SnIn2Te4, atomically thin sheet | GGA-PBEsol | density of states N(E) averaged over approximately EF ± 0.2 eV 0.258 states/eV per atom
Sc4YN5 in C2/m | GGA-PBEsol | calculated energy gap 0.0 eV
Cr2WMoN4 in Pmm2, +1.5% biaxial strain in the (001) plane | WC | magnetization M 0.3 μB per atom
ordered Sc2Se1.5Te1.5, atomically thin sheet | GGA-PBE (remark: doubtful) | CBM effective mass 0.52 mₑ
TiO2 in P3121 | MACE-MPA-0 (machine-learned potential) | volume 20 Å^3/atom [experiment: TiO2 (P42/mnm): volume 10.39 Å³/atom (diffraction)]
tetradymite-type Sb2SeTe2 in R-3m, +0.75% shear strain between [11-20] and [0001] | PBE+D3(BJ) | energy relative to the unstrained structure 0.165 meV/atom | stress in shear 0.239 GPa
ZrTa2C3 in P-3m1, +0.8% uniaxial strain along [0001] | GGA-PBEsol | lowest zone-center optical phonon frequency (negative if imaginary) 101.8 cm^-1
LaPt2Si in R-3m | PET-OMat-S (machine-learned potential) | volume 21 Å^3/atom
NbW2MoC4 in Cmm2 | GGA-PBE | volume 11 Å^3/atom
BN in P6_3/mmc, +2% biaxial strain in the (0001) plane | GFN1-xTB (tight binding) | calculated energy gap 3.2 eV [experiment: unstrained BN (hexagonal, P63/mmc): band gap 6.0 eV]
ZrTiVN in P-6m2 | GGA-PBEsol | calculated energy gap 0.0 eV
Li6SbBi in R-3m | GGA-PBEsol | volume 18 Å^3/atom
Hf2TaS3Te3 in Cm | rev-vdW-DF2 | density of states N(E) averaged over approximately EF ± 0.2 eV 0.455 states/eV per atom
Y2Se3, atomically thin sheet | GGA-PBE | electron affinity 4.6 eV
Cs2K4Mn2O7 in Pc | PBE+U | maximum spin magnetic moment on a single atom 2.880 Bohr magnetons
ordered LiTa0.5Nb0.5O3 in R-3, +1% biaxial strain in the (0001) plane | GGA-PBEsol | a 5.213 Å | c 13.63 Å | crystal density 5.961 g/cm³ | average nearest-neighbour interatomic distance 1.990 Å | min. Ta–1NN distance 1.986 Å | first-shell Ta bond distance (max.) 1.986 Å